* Cs3CuO3 [C2/m]: r2SCAN formation energy from the elements -1.13 eV per atom
* monoclinic BaS2O7 (barium disulfate) [Cc]: HSE06 formation energy from the elements -1.84 eV per atom
* monoclinic PtRh2O4 [C2/m]: r2SCAN formation energy from the elements -0.71 eV per atom
* hexagonal Rb3Lu(O2)3 [P63/m]: r2SCAN formation energy from the elements -1.52 eV per atom
* hexagonal LaAu2 [P6/mmm], spin polarisation off: r2SCAN formation energy from the elements -0.89 eV per atom
* CrNiRh [P21/m]: r2SCAN formation energy from the elements 0.02 eV per atom
* hexagonal Sc2TiBe3 [P63/mmc]: r2SCAN formation energy from the elements 0.02 eV per atom
* rhombohedral KRhTe2 [R-3m]: r2SCAN formation energy from the elements -0.74 eV per atom
* orthorhombic Na2GeS3 [Cmc21]: r²SCAN+rVV10 formation energy from the elements -0.97 eV per atom
* V5S8 [C2/m]: r2SCAN formation energy from the elements -1.20 eV per atom
* cubic Eu2CrTaO6 [Pn-3]: r²SCAN+U formation energy from the elements -3.17 eV per atom
* monoclinic LaAcNiGaO6 [Cm]: r²SCAN+U formation energy from the elements -2.73 eV per atom
* AgSbBr4 [P2/m]: r²SCAN+rVV10 formation energy from the elements -0.55 eV per atom
* monoclinic AlSeBr [P21/c]: r²SCAN+D4 formation energy from the elements -1.13 eV per atom
* K2Cd(N3)4 [I-4]: r2SCAN formation energy from the elements 0.15 eV per atom
* tetragonal Na11O4N [I4/m]: r2SCAN formation energy from the elements -0.91 eV per atom
* monoclinic Zn(OH)2·3H2O [C2]: r²SCAN+rVV10 formation energy from the elements -1.13 eV per atom
* tetragonal Zr3Mn2 [I4/mmm]: r2SCAN formation energy from the elements -0.01 eV per atom
* beta-TiCl3 [P63/mcm]: r²SCAN+U+rVV10 formation energy from the elements -1.87 eV per atom [observed: TiCl3 (phase not stated): formation enthalpy -172.3 kcal/mol, or -1.868 eV/atom (298 K, reduction equilibria)]
* cubic perovskite cesium cadmium tribromide: r2SCAN formation energy from the elements -1.48 eV per atom [observed: CsCdBr3 (P63/mmc): formation enthalpy -743 kJ/mol (powder, 298.1 K, solution calorimetry)]
* Rb2MnGaO4 [I-4]: PBE formation energy from the elements -1.65 eV per atom
* triclinic Ni6Sb2O11 [P-1]: r²SCAN+U formation energy from the elements -1.32 eV per atom
* Ce3Cu3Ge2Si [P-62m]: r2SCAN formation energy from the elements -0.65 eV per atom
* orthorhombic K2Hf2O5 [Pnna]: r2SCAN formation energy from the elements -3.12 eV per atom
* hexagonal ordered Zr2.25Ti0.75Al [P-6m2]: r2SCAN formation energy from the elements -0.27 eV per atom
* tetragonal Na2CaTa2O7 [I4/mmm]: r²SCAN+rVV10 formation energy from the elements -2.96 eV per atom
* LuO(NO3) [Aem2]: r²SCAN+D3 formation energy from the elements -1.79 eV per atom
* Li2AlBS4 [Pc]: PBE formation energy from the elements -1.03 eV per atom
* CaAgUCl6 [P-3]: r²SCAN+rVV10 formation energy from the elements -2.13 eV per atom
* cubic Li5Mg3Pt8 [Pm-3m]: r2SCAN formation energy from the elements -0.67 eV per atom
* orthorhombic PrFeSi2 [Cmcm]: PBE formation energy from the elements -0.63 eV per atom
* Cu2WS4 [I-42m]: HSE06 formation energy from the elements -0.52 eV per atom